r²SCAN predicts that Al at infinite dilution in Pt5InP (space group #123) (remark: it replaces In; with a chemical potential of -2.02 eV for the replaced atom) has a heat of solution from its element of -2.98 eV.
r²SCAN predicts that a neutral Ga vacancy in chalcopyrite CuGaS2 (Ga-rich conditions) has a unrelaxed formation energy of 3.80 eV.
r2SCAN+rVV10 with HSE06 band edges gives Te on Cd's site in Cd5TeS4 (space group I-4m2) (site 2a at 0 0 0, in the growth that favours it most) (remark: further charges may be stable) a formation energy with Fermi level in mid gap of 2.09 eV.
r²SCAN gives a randomly substituted solid solution of Ca0.75Sr0.25MoO4 (space group #88) a mean nearest neighbour distances (Ca–O) of 2.47 Å and a mean nearest neighbour distances (Sr–O) of 2.55 Å.
HSE06 predicts that an As vacancy in K2GeAs2 (space group #72) has a transition level above valence band (+1/0) of 0.65 eV, a transition level below conduction band (+1/0) of 0.92 eV, a transition level above valence band (0/-1) of 0.90 eV and a transition level below conduction band (0/-1) of 0.67 eV.
HSE06 predicts that a vacancy of Hf next to a vacancy of O in HfO2 (space group Pca21) (remark: the host may rearrange around v_Hf–v_O(+1)) has a net spin moment (charge +1) of 1 μB.
r2SCAN with HSE06 band edges gives a N atom occupying a S lattice site in YIn3S6 (space group #11) (crystallographic site 2e, x/a = 0.96, y/b = 0.25, z/c = 0.1) a unpaired electrons (charge +3) of 0.00, a unpaired electrons (charge +2) of 1, a unpaired electrons (charge +1) of 0.00 and a unpaired electrons (charge -1) of 0.00.
r²SCAN predicts that an interstitial H atom complexed with an interstitial O atom in beta-Si3N4 has a binding energy (positive if they attract) (H_i(+1) + O_i(0) → H_i–O_i(+1)) of 0.41 eV.
HSE06 gives F on O's site next to a vacancy of Zr in monoclinic ZrO2 (space group P21/c) (remark: the host may rearrange around F_O–v_Zr(0); F_O–v_Zr can rearrange into a lower defect) a transition level above valence band (0/-3) of 1.80 eV and a transition level below conduction band (0/-3) of 3.41 eV.
r2SCAN with HSE06 band edges predicts that a B vacancy in ZnTi(BO3)2 (space group #14) (defect formation energy minimized over growth conditions) has a formation energy with Fermi level at valence band top (charge +3) of 0.38 eV, a formation energy with Fermi level at valence band top (charge +2) of 0.65 eV, a formation energy with Fermi level at valence band top (charge +1) of 2.01 eV, a formation energy with Fermi level at valence band top (charge 0) of 3.57 eV, a formation energy with Fermi level at valence band top (charge -1) of 5.55 eV and a formation energy with Fermi level at valence band top (charge -2) of 7.90 eV.
DD-RSH-CAM gives an interstitial H atom in sillenite-type Bi12SiO20 a transition level above valence band (+1/-1) of 3.49 eV and a transition level below conduction band (+1/-1) of 0.78 eV.
r²SCAN gives a neutral Ta vacancy in SrBi2Ta2O9 (space group #41) (Ta-rich conditions) (remark: Another defect let the crystal relax to a form that is 5 meV per atom lower, so the crystal is unstable at 0 K) a unrelaxed formation energy of 20.05 eV and a change of net moment of 1 μB.
r2SCAN+rVV10 predicts that a neutral Cd vacancy in ordered Mg0.25Cd0.75Se (space group #215) (Cd-rich conditions) has a change of net moment of 0.0 μB.
r2SCAN with HSE06 band edges predicts that interstitial S in rock-salt MgS (space group Fm-3m) has a zero phonon line (electron capture at charge +1) of 2.86 eV, a relaxation energy (electron capture at charge +1) of 0.64 eV, an emission peak if radiative (electron capture at charge +1) of 2.22 eV and an emission width at 300 K (electron capture at charge +1) of 0.47 eV.
r2SCAN+U gives Sr2NiMoO6 (space group #87) a formation energy of -2.5 eV/atom. In experiments on it, the formation enthalpy is -2418 kJ/mol (powder, 298.15 K, drop solution calorimetry).
HSE06 gives the (011) surface of Ga2SnSe4 (space group Cccm) (ending in 2 Se over Ga, from the bulk band edges) an ionization energy of 6.1 eV.
r²SCAN predicts that the (100) surface of K2SrP4O12 (space group I-4) (ending in O over half a plane of O, P, 3 O, P and O, from the bulk band edges) has an ionization energy of 9.5 eV.
r2SCAN with HSE06 band edges predicts that Ge vacancy in Ge3N4 (space group P31c) (site 6c at 0.09 0.83 0.3) (remark: further charges may be stable) has a zero phonon line (hole capture at charge -1) of 2.65 eV, a relaxation energy (hole capture at charge -1) of 1.01 eV, an emission peak if radiative (hole capture at charge -1) of 1.63 eV and an emission width at 300 K (hole capture at charge -1) of 0.67 eV.
r²SCAN gives the (10-2) surface of CuTi2O2(PO4)2 (space group P21/c) (ending in O over O and Ti, from the bulk band edges) an ionization energy of 7.1 eV.
HSE06 gives interstitial S in cinnabar (HgS) (space group P3221) a transition level above valence band (+2/0) of 0.76 eV and a transition level below conduction band (+2/0) of 1.54 eV.
r2SCAN+rVV10 predicts that a randomly substituted solid solution of Hg0.933V0.067Se (space group #216) has a mean nearest neighbour distances (Hg–Se) of 2.67 Å and a mean nearest neighbour distances (V–Se) of 2.47 Å.
r²SCAN gives the (101) surface of DyPd2Si2 (space group #139) (Pd termination above Si and, on the other side, Dy termination above Pd) a mean surface energy of 1.67 J/m² and a mean tensile surface stress averaged over directions of 0.7 N/m.
r2SCAN+rVV10 predicts that the (111) surface of B1 PbTe (half a layer of Pb termination above Te) has an outer atoms move out from slab middle (Pb) of -0.41 Å.
r2SCAN with HSE06 band edges gives a F vacancy in AlF3 (space group #129) (8j site at (0.12, 0.12, 0.09)) a unpaired electrons (charge +1) of 0.00, a unpaired electrons (charge 0) of 1 and a unpaired electrons (charge -1) of 0.00.